Computed values

1. rhombohedral graphite (C) (#166), initial symmetry R-3m, configuration 2: GFN1-xTB (tight binding) mean atomic volume 8.6 A^3/atom; vs measured: volume 8.74 Å³/atom (diffraction)
2. chalcopyrite GaCuSe2, +1.5% (001) biaxial strain, out-of-plane dimension fixed: MACE-MPA-0+D3(BJ) (machine-learned potential) strain energy per atom 4.243 meV atom⁻¹, avg. in-plane stress (+ = tension) 2.011 GPa
3. W2CdMgO6 (#31): PET-OMAD-S (machine-learned potential) G_Hill 84.84 GPa, Hill-averaged Young's modulus 223.7 GPa, Poisson's ratio (Hill) 0.318, longitudinal wave velocity of the polycrystalline aggregate 5.866 km/s, isotropic aggregate VS 3.029 km/s, θD from the mean sound velocity 457.0 K
4. WNaO3 (#221): DFT-PBEsol ΔHf -2.19 eV/atom
5. TaSbO5 (#10), -1.2% (001) biaxial strain: DFT-PBEsol reciprocal of the direction-averaged inverse hole effective mass 1.574 m_0, strain energy per atom 5.520 meV atom⁻¹, avg. in-plane stress (+ = tension) -5.695 GPa
6. OsNa2O4 (#189): DFT-PBEsol (remark: doubtful: it includes the strain energy of another functional's geometry) ΔHf -1.40 eV/atom
7. zinc-blende MgSe (F-43m): PBE0 theoretical bandgap 4.20 eV; vs measured: band gap 4.05 eV (zinc blende, 300 K)
8. Mg2GeSiO6 (#146), -3.6% (0001) biaxial strain, out-of-plane dimension fixed: HSE06@PBE theoretical minimum vertical band gap 7.484 eV
9. TiSn2Ba3O9 (#123), +1.6% (100) biaxial strain: DFT-HSE06 theoretical minimum vertical band gap 2.975 eV
10. ordered Ge0.25Si0.75O2 (#71): DFT-PBEsol maximum first-shell bond length around oxygen 1.884 Å
11. Cu3AgZr2 (#156): DFT-PBEsol electronic density of states near the Fermi level (within about 0.2 eV) 0.655 states/eV per atom
12. Fe6Mg2Ca2O13 (#6): DFT-r2SCAN magnetic moment per atom 0.44 μB/atom
13. ZrO2 (Fm-3m), on the lattice of CeO2: DFT-PBE electron band mass 1.03 m_0
14. CPH6F, sheet: PBE0@PBE theoretical minimum vertical band gap 6.773 eV
15. ordered W0.5Mo0.5S2, sheet, uniaxial strain of +1% in the sheet plane, transverse to the shortest primitive vector: vdW-DF ionization potential (IP) 5.84 eV
16. GaMo6As (#200), +1% (001) biaxial strain: PET-MAD-S 1.6 (machine-learned potential) mean atomic volume 15.3 A^3/atom
17. NbHf2Sc (#25), -3% (001) biaxial strain: DFT-PBEsol mean atomic volume 20.1 A^3/atom
18. Hf3Ni2Si3 (Cmcm), -3% biaxial strain in the (001) plane, other dimensions held: DFT-PBEsol average nearest-neighbor distance ⟨dNN⟩ 2.388 Å, minimum first-shell distance around Ni 2.204 Å, maximum first-shell bond length around nickel 2.327 Å
19. Al4YN5 (#87): DFT-PBEsol (remark: without LO-TO splitting) highest-frequency Γ mode without LO–TO splitting 744 1/cm
20. SnHfSr2O6 (#225): DFT-PBE unit-cell edge length a 8.254 Å, density 6.715 g/cm3, average nearest-neighbor distance ⟨dNN⟩ 2.233 Å
21. macedonite (TiPbO3), +2.4% (001) biaxial strain: DFT-PBEsol mean atomic volume 12.6 A^3/atom; vs measured: unstrained TiPbO3 (P4mm): volume 12.67 Å³/atom (158 K, diffraction)
22. In2GeSnO7 (Cm): DFT-PBE electron band mass 0.22 m_0
23. ZnSn2HgS4 (#129): DFT-r2SCAN (remark: doubtful) electronic density of states near the Fermi level (within about 0.4 eV) 0.190 states/eV per atom
24. ordered Sn0.5Si0.5O2 (#65): PBE0 theoretical bandgap 4.78 eV
25. Ge2Au2Te5 (P3m1), P3m1 order with 43% unlike pairs: DFT-PBE electronic density of states near the Fermi level (within about 0.4 eV) 0.460 states/eV per atom
26. SrMgSe2 (R-3m), -1.5% biaxial strain in the (0001) plane: r2SCAN+D3(BJ) theoretical minimum vertical band gap 3.298 eV
27. ordered MgSe0.8Te0.2 (#119): PET-OMAD-S (machine-learned potential) lowest optical-branch frequency at the BZ center (negative for an imaginary mode) 38.99 1/cm
28. Sn2Ni3Ag2 (#12), uniaxial [010] strain of -1.5%: rSCAN electronic density of states near the Fermi level (within about 0.2 eV) 0.558 states/eV per atom, strain energy per atom 0.787 meV atom⁻¹, axial stress under uniaxial loading (tensile positive) -1.060 GPa
29. ZrSiC2 (R3m), +1.5% biaxial strain in the (0001) plane: PET-OMat-S (machine-learned potential) lowest optical-branch frequency at the BZ center (negative for an imaginary mode) 142.4 1/cm
30. GaSc2YN4 (#139): PET-OMat-S (machine-learned potential) ΔHf -1.34 eV/atom
31. AlBiO3 (#194): DFT-r2SCAN reciprocal of the direction-averaged inverse hole effective mass 1.222 m_0
32. Os4EuSb12 (#204), uniaxial [111] strain of +3%: DFT-r2SCAN magnetic moment per atom 0.34 μB/atom; vs measured: unstrained Os4EuSb12 (filled skutterudite, Im-3): saturation moment per atom 0.353 μB (single crystal, printed per Eu)